DFT results

When WPd3 (space group Pmmn) is calculated with SevenNet-0 (machine-learned potential) (remark: without LO-TO splitting), the ω_max(Γ) is 189 1/cm.
We ran PET-OMAD-S (machine-learned potential) on LaY5SbAs5 (space group P1) and found that its bulk modulus B0 is 73 GPa.
When N substituting for O (site 3 of 3) in Y2V2O7 (space group C2/m) (1 in 21) is calculated with r²SCAN (remark: doubtful: the cells may differ in a second way, such as a distortion that only some of them made, so their differences needn't come from the stated change), the substitutional energy is 3.18 eV.
When the (010) facet of AgSn2Se3 (space group Immm) (slab thickness = 11.4 Å) is calculated with PET-OMat-S (machine-learned potential), the γ_surf is 0.11 J/m^2.
When a neutral N interstitial (N_i) in Ba6In2O (space group P21/c) (relative to the pure elements, supercell of 36 atoms) is calculated with LDA (remark: doubtful: it includes the strain energy of another functional's geometry), the energy of formation is -2.70 eV.
We ran GGA-PBEsol on ZrTi2N3 (space group P-62c) and found that its formation energy per atom is -1.52 eV per atom.
When Pb substituting for In (next to 1 P and 3 S) in In5P3S3 (space group Pm) (1 in 15) is calculated with GGA-PBEsol, the substitutional energy is 1.36 eV.
We ran HSE06 on the (11-20) facet of YTlSeTe (space group P-6m2) (slab thickness = 6.3 Å) and found that its γ_surf is 0.51 J/m^2.
When Cd4HgSSe4 (space group Imm2) is calculated with GGA-PBEsol (remark: doubtful: the gap is so narrow that the bands may be inverted), the directional harmonic mean hole mass ⟨1/mh*⟩⁻¹ is 0.091 m_0.
We ran r²SCAN on KLiTe (space group P4/nmm) and found that its V/N is 30.1 Å³ per atom. When it is measured, the volume is 30.12 Å³/atom (diffraction).
When a neutral O self-interstitial (O_i) in SnGeSiO6 (space group P312) (relative to the pure elements, supercell of 27 atoms) is calculated with BLYP+D3(BJ) (remark: doubtful: it includes the strain energy of another functional's geometry), the energy of formation is 4.39 eV.
When the (010) facet of NaMoO3F (space group P21/m) (slab thickness = 7.4 Å) is calculated with r²SCAN, the average nearest-neighbor distance ⟨dNN⟩ is 1.899 Å, the slab thickness between the outermost nuclei is 9.640 Å and the closest atom–atom distance is 1.708 Å.
When a Na-for-Ca substitution (Na_Ca) in CaIrInGa2Al (space group Pmma) (1/4 substitution) is calculated with r²SCAN, the unit-cell edge length a is 7.809 Å, the b-axis lattice constant is 4.153 Å, the c-axis length is 7.145 Å, the average distance from the dopant site to its 13 nearest neighbors is 3.236 Å and the relative change in volume per atom is -0.333 %.
We ran GGA-PBEsol on KThCuS3 (space group Cmcm) and found that its theoretical largest energy gap near the Fermi level is 1.907 eV and its theoretical energy separation between the highest filled and lowest empty states is 1.907 eV. In experiments on it, the optical gap is 2.95 eV (at an unstated temperature, by optical spectroscopy).
We ran HSE06 on Cd4Te2SSe (space group Cm) and found that its mean bond length at the S site for 4-fold coordination is 2.606 Å and its mean bond length at the Te site for 4-fold coordination is 2.809 Å.
We ran GGA-PBEsol on the (100) facet of PbO (lead(II) oxide) (space group P212121) (slab thickness = 7.9 Å) and found that its theoretical E_gap is 1.12 eV. When bulk PbO (α-PbO litharge, tetragonal, P4/nmm) is measured, the band gap is 1.92 eV.
We ran r²SCAN on the (100) surface of AuSb (space group Pnma) (12.3 Å film) (remark: doubtful) and found that its γ_surf is 0.73 J/m^2.
We ran MS0 on the (110) facet of Sc2SiSe (space group Cmcm) (slab thickness = 7.6 Å) and found that its electronic DOS in a window of about ±0.2 eV centered on the Fermi energy is 0.752 states/eV per atom.
When Ca2YLu3O8 (space group Cm) is calculated with r²SCAN, the CBM effective mass is 0.75 m_0.
When SnZn3S4 (space group P-43m) is calculated with r²SCAN, the directional harmonic mean hole mass ⟨1/mh*⟩⁻¹ is 0.809 m_0.
When the (10-10) facet of MgYTl (space group P-62m) (slab thickness = 12.9 Å) is calculated with vdW-DF-C09 (remark: doubtful: it includes the strain energy of another functional's geometry), the γ_surf is 1.47 J/m^2.
We ran rVV10 on a 2D form of In7GaSe8 (space group R3m) (1-layer slab) and found that its energy of cleavage is 0.33 J/m^2.
When Cd2Hg3S2Te3 (space group R3m) is calculated with Stillinger-Weber (force field) (remark: without LO-TO splitting), the ω_max(Γ) is 344 1/cm.
We ran r²SCAN on the (111) facet of Cr2Pt6B (space group Fm-3m) (slab thickness = 4.6 Å) (remark: doubtful) and found that its electronic DOS in a window of about ±0.2 eV centered on the Fermi energy is 0.822 states/eV per atom.